Simulation summary

BEEF-vdW run on CsTbCdSe₃ (Cmcm) finished: V/N = 33.6 Å³ per atom [measured: volume = 31.23 Å³/atom (153 K, diffraction)]
rVV10 run on calcium tantalum oxynitride (Pmc2₁) finished: V/N = 12.6 Å³ per atom
vdW-DF3-opt2 run on orthorhombic calcium silicon nitride finished: V/N = 12.1 Å³ per atom [measured: volume = 12.11 Å³/atom (150 K, diffraction)]
vdW-DF2 run on H3PO4 (P21/c) finished: unit-cell parameter a = 5.855 Å, lattice constant b = 4.903 Å, c lattice constant = 11.751 Å, lattice angle β = 94.58 degrees